Calculated properties

With PBEsol+U+V (U and V by linear response), we obtain for NiCN2 [P63/mmc] (element: Ni) a maximum local magnetic moment (PBEsol+U+V) of 1.63 μB.

With r2SCAN meta-GGA, we obtain for InCrSe2 [Fd-3m] an atomic volume of 22 Å3/atom.

With r2SCAN+rVV10, we obtain for HgLiLuTe3 [R3m, rhombohedral] a heat of formation of -1.0 eV per atom.

When Au2Th (P6/mmm) is measured, the volume is 22.25 Å³/atom (diffraction). With r2SCAN+rVV10, we obtain for Au2Th [P6/mmm, hexagonal] an atomic volume of 22 Å3/atom.

Calculations on Cs3STeTl [Pmn2_1, orthorhombic] with HSE06 hybrid DFT yield a computed smallest direct band-gap energy E_g,dir of 2.16 eV.

With r2SCANh, we obtain for La2TiO4S [P4/nmm] a computed smallest direct band-gap energy E_g,dir of 2.30 eV, a mass per unit volume of 5.66 g cm⁻³ and an energy relative to competing phases of 43 meV atom⁻¹.

With r2SCAN meta-GGA, we obtain for Be6Cr6Hf [Immm, orthorhombic] an atomic volume of 12 Å3/atom.

Calculations on K3W2Cl9 [R3m] with r2SCAN meta-GGA yield a magnetic moment per atom of 0.0 μB per atom.

Calculations on RbRu2O6 [Fd-3m] with r2SCAN meta-GGA yield a largest local moment of 1.04 μB, a μ_0M_s of 0.00 T, a magnitude of the spin polarisation of the Fermi-level density of states of 0.0 % and a min(E_non-FM) − E_FM of -51.8 meV per magnetic atom.

With r2SCAN+rVV10, we obtain for Ca2NaO10Ta3 [I-4m2, tetragonal] a magnetic moment per atom of 0.0 μB per atom.

With HSE06 hybrid DFT, we obtain for GaLiMg4O6 [C2/m, monoclinic] an atomic volume of 9 Å3/atom.

Calculations on Rb4RuO5 [C2] with HSE06 hybrid DFT yield a computed band gap E_g of 2.7 eV.

Calculations on iron diboride [Pmmn, orthorhombic] with r2SCAN meta-GGA yield a heat of formation of -0.1 eV per atom.

With HSE06 hybrid DFT, we obtain for lutetium oxyhydride [P4_2/mmc, tetragonal] a computed band gap E_g of 3.9 eV.

With HSE06 hybrid DFT, we obtain for B2Li2Se5 [C2/c, monoclinic] a computed smallest direct band-gap energy E_g,dir of 2.71 eV.

Calculations on SrAu2O2 [I41/amd] with DFT (PBE) yield an atomic volume of 18 Å3/atom.

With r2SCAN meta-GGA, we obtain for GdV6Sn4 [R-3m] an atomic volume of 18 Å3/atom.

Calculations on aluminum oxyfluoride [R3m, rhombohedral] (wavelength: 1064) with crystal optics for second-harmonic generation (r2SCAN+D4's bands, shifted to HSE06's gap) yield a Δn(1064 nm) of 0.040 and a shortest phase-matched second-harmonic wavelength of 234 nm.

With HSEsol, we obtain for FKO4Sr4 [I4/m, tetragonal] an atomic volume of 17 Å3/atom.

With r2SCAN+rVV10 with independent particles and G0W0's gap, at long wavelengths, we obtain for NaRb5Se3 [Amm2, orthorhombic] (gap: G0W0, wavelength: 589, thickness: 500) a static refractive index in the independent-particle approximation of 1.84 and a static birefringence Δn (IPA) of 0.016.

With r2SCAN+rVV10, we obtain for Br3RbTi [P6_3/mmc, hexagonal] a computed smallest direct band-gap energy E_g,dir of 0.75 eV.

Measurements on I6TeTl2 (P21/c) find an optical gap of 1.47 eV (optical). With HSE06 hybrid DFT, we obtain for I6TeTl2 [P2_1/c, monoclinic] a computed band gap E_g of 2.1 eV.

Calculations on AlOs2W [Fm-3m, cubic] with r2SCAN meta-GGA yield an atomic volume of 14 Å3/atom.

Calculations on AuCu3Zn4 [Im-3m, cubic] with r2SCAN meta-GGA yield a magnetic moment per atom of 0.0 μB per atom.